Calculated properties

Q: What does PET-MAD-S 1.6 (machine-learned potential) give for Ti4N3 [I4/mmm]?
A: The c44 is 129.8 GPa, the VRH Poisson's ratio is 0.234, the longitudinal sound speed in the polycrystalline material is 8.807 km s⁻¹, the polycrystalline transverse sound velocity is 5.187 km s⁻¹ and the Debye temperature ΘD from the average sound velocity is 776.3 K.

Task: estimate the PBEsol result for YZnGa [P63mc] (at 8 GPa).
Answer: density of electronic states g(E) within roughly 0.2 eV on either side of the Fermi level 0.163 states/eV per atom

Task: estimate the r2SCAN result for Ti2MoGa [P4/mmm].
Answer: 300 K lattice-scattering resistivity in the basal plane 21.58 μΩ·cm, 300 K lattice-scattering resistivity along c 36.06 μΩ·cm, electron-phonon interaction constant lambda 0.420 and average distance an electron travels between collisions at 300 K 5.518 nm

Task: estimate the LAK result for PdFe [Fddd, orthorhombic].
Answer: net magnetization 1.74 μ_B/atom
As measured, Fe0.5Pd0.5 (alloy, Fm-3m) has a saturation moment per atom of 1.604 μB.

Task: estimate the r²SCAN+rVV10 result for ordered SnPbS0.5TeSe0.5 [Pm, monoclinic] (remark: without LO-TO splitting).
Answer: highest-frequency Γ mode without LO–TO splitting 265 cm⁻¹

Q: What does HISS give for Ba4FeCoO6 [C2/m]?
A: The V/N is 16.9 A^3/atom.

Q: What does r2SCAN give for Al3CoSc3Ge2 [P-62m, hexagonal] (under biaxial strain of +0.5% in the (10-10) plane)?
A: The V/N is 16.9 A^3/atom.

Q: What does LDA give for InAl3P3Bi [P3m1] (at 1.5 GPa)?
A: The V/N is 23.1 A^3/atom.